DFT results

1. SnSi5C6 in P3m1: GFN1-xTB (tight binding) elastic modulus C13 82.43 GPa, elastic modulus C33 425.5 GPa, elastic modulus C44 96.85 GPa
2. Ga2PBr in #160: DFT-LDA elastic modulus C13 11.19 GPa, elastic modulus C33 35.99 GPa, elastic modulus C44 5.62 GPa, Hill-averaged Poisson ratio 0.298
3. ZrHfN2 in #123: GGA-PBEsol elastic modulus C13 104.5 GPa, elastic modulus C33 628.5 GPa, elastic modulus C44 123.7 GPa, Hill-averaged Poisson ratio 0.249, longitudinal wave speed cL in a polycrystal 6.881 km s⁻¹, transverse sound velocity vt of the polycrystalline aggregate 3.975 km s⁻¹
4. VNbC2 in #123: GGA-PBEsol elastic modulus C13 126.5 GPa, elastic modulus C33 709.3 GPa, elastic modulus C44 180.9 GPa, Hill-averaged Poisson ratio 0.222, longitudinal wave speed cL in a polycrystal 9.398 km s⁻¹, transverse sound velocity vt of the polycrystalline aggregate 5.616 km s⁻¹
5. YGaN2 in R-3m: GGA-PBEsol elastic modulus C13 100.0 GPa, elastic modulus C33 344.6 GPa, elastic modulus C44 61.72 GPa, Hill-averaged Poisson ratio 0.387, longitudinal wave speed cL in a polycrystal 6.134 km s⁻¹, transverse sound velocity vt of the polycrystalline aggregate 2.634 km s⁻¹
6. Al2AsSb in #156: GGA-PBEsol elastic modulus C13 31.15 GPa, elastic modulus C33 127.7 GPa, elastic modulus C44 26.59 GPa
7. InGa3S4 in #156: PBE+D3(BJ) elastic modulus C13 11.73 GPa, elastic modulus C33 38.11 GPa, elastic modulus C44 10.93 GPa, Hill-averaged Poisson ratio 0.246
8. LiScO2 in #92: r²SCAN elastic modulus C13 57.49 GPa, elastic modulus C33 126.4 GPa, elastic modulus C44 31.68 GPa, Hill-averaged Poisson ratio 0.366
9. ThFe4Al8 in I4/mmm: GGA-PBEsol elastic modulus C13 55.86 GPa, elastic modulus C33 303.8 GPa, elastic modulus C44 75.60 GPa, maximum spin magnetic moment on a single atom 1.376 μB, Hill-averaged Poisson ratio 0.221, longitudinal wave speed cL in a polycrystal 6.654 km s⁻¹ [experiment: ordered moment 1 μB (powder, for Fe, 1.5 K, neutron diffraction)]
10. GaBP2 in R3m: GGA-PBE elastic modulus C13 43.67 GPa, elastic modulus C33 266.3 GPa, elastic modulus C44 72.43 GPa, Hill-averaged Poisson ratio 0.197, empirically estimated Vickers hardness 11.80 GPa, longitudinal wave speed cL in a polycrystal 7.503 km s⁻¹
11. δ-WN: GGA-PBE elastic modulus C13 257.1 GPa, elastic modulus C33 694.0 GPa, elastic modulus C44 108.8 GPa, Hill-averaged Poisson ratio 0.308, longitudinal wave speed cL in a polycrystal 6.122 km s⁻¹, transverse sound velocity vt of the polycrystalline aggregate 3.224 km s⁻¹
12. InGaAlP3 in #156: RPBE elastic modulus C13 32.85 GPa, elastic modulus C33 140.3 GPa, elastic modulus C44 35.49 GPa